DFT results

baddeleyite-type TiO2 by DFT-PBEsol => mean atomic volume 10 Å3/atom [measured: volume 8.68 Å³/atom (diffraction)]
Ga5BN5P (space group Cm) by PET-MAD-S 1.6 (machine-learned potential) => mean atomic volume 12 Å3/atom
ZrRuFeGe (space group F-43m, no. 216) by DFT-r2SCAN => mean atomic volume 14 Å3/atom
LaPdGeN (space group P4/nmm, no. 129) by vdW-DF3-opt2 => mean atomic volume 17 Å3/atom
CuTa2Sb3 (space group P-4m2, no. 115) by DFT-HSE06 => mean atomic volume 20 Å3/atom
Pb5SnSe6 (space group C2/m, no. 12) by DFT (LDA) => mean atomic volume 27 Å3/atom
SnSi2O6 (space group C222, no. 21), P = 5 GPa by DFT-r2SCAN => mean atomic volume 15 Å3/atom
Ba2Sr2Se3Te (space group Pmmm), -2% biaxial strain in the (001) plane by DFT-PBEsol => mean atomic volume 34 Å3/atom